DFT results

| Crystal | Space group | Case | Functional | Remark | Result | lab value |
|---|---|---|---|---|---|---|
| ZrPtSe₂Te₂ | - | two-dimensional (2D) nanosheet | DFT-r2SCAN | - | calculated smallest direct gap 0.780 eV | - |
| silica (SiO₂) | P3₂21 | at 9 GPa | rigid-ion Morse (force field) | - | enthalpy relative to the P3121 structure 0.000 meV/atom | - |
| WMo₂ | P3̄m1 | +3.6% biaxial strain parallel to (0001) | EAM (force field) | - | lowest optical phonon at the zone centre (negative if imaginary) 145.9 cm⁻¹ | - |
| ordered W₀.₅Mo₀.₅O₃ | P2₁/m | - | DFT-HSE06 | - | calculated smallest direct gap 3.241 eV | - |
| TaWSSe₃ | P3m1 | -0.75% biaxial strain parallel to (0001) | PBE+D3(BJ) | - | lattice constant a 3.294 Å; lattice constant c 12.57 Å; density 8.909 g/cm³; mean distance to the nearest neighbour 2.519 Å; shortest distance from W to its first shell of neighbours 2.428 Å; longest distance from W to its first shell of neighbours 2.547 Å | - |
| LaPt2GePb | Pmm2 | - | MS2 | - | density of states within about 0.2 eV of the Fermi level 0.558 states/eV per atom | - |
| CoRu | P4/mmm | - | DFT-r2SCAN | doubtful | energy of formation 0.25 eV/atom | - |
| KCuH₂O₂ | C2 | - | PBE+D3(BJ) | - | calculated smallest direct gap 2.520 eV | - |
| hexagonal-diamond germanium | - | - | PET-OMAD-S (machine-learned potential) | - | shear modulus (Hill average) 41.85 GPa; Young's modulus (Hill average) 102.0 GPa; elastic constant C11 119.8 GPa; elastic constant C12 33.97 GPa; elastic constant C13 26.68 GPa; elastic constant C33 129.0 GPa | Ge (Fd-3m): shear modulus = 52 GPa (300 K, sqrt(C44(C11-C12)/2) from single-crystal constants), Young's modulus = 138 GPa |
| MnO2 | I41/amd | - | DFT-PBE | not the ground state | density 4.548 g/cm³; mean distance to the nearest neighbour 1.891 Å; lattice constant a 3.747 Å; lattice constant c 9.042 Å; shortest distance from Mn to another atom 1.891 Å | MnO2 (pyrolusite, P42/mnm): density = 5.026 g/cm³ (given as specific gravity) |
| Pb₃Cd₂Se₅ | C2/m | +2% biaxial strain parallel to (001) | DFT-r2SCAN | - | longest distance from Cd to its first shell of neighbours 3.098 Å; strain normal to the (001) plane -1.374 % | - |
| SnGe₂O₆ | C2 | P1 ordering, 33% unlike pairs | DFT-r2SCAN | - | volume 14.5 Å³/atom | - |
| LaCoF6 | P42/mcm | - | PBE+U | - | largest spin moment on one atom 3.280 μB | - |
| PtNF | P3m1 | at 2 GPa | rev-vdW-DF2 | - | calculated band gap 0.49 eV | - |
| TaMoS₃Se | P3̄m1 | +1.2% uniaxial deformation along [112̄0] | PBE+D3(BJ) | - | mean transverse strain -0.244 % | - |
| rutile tin dioxide | P4₂/mnm | - | rigid-ion Morse (force field) | - | bulk modulus 214 GPa | bulk modulus = 212.3 GPa (single crystal, 298 K, ultrasonic pulse superposition) |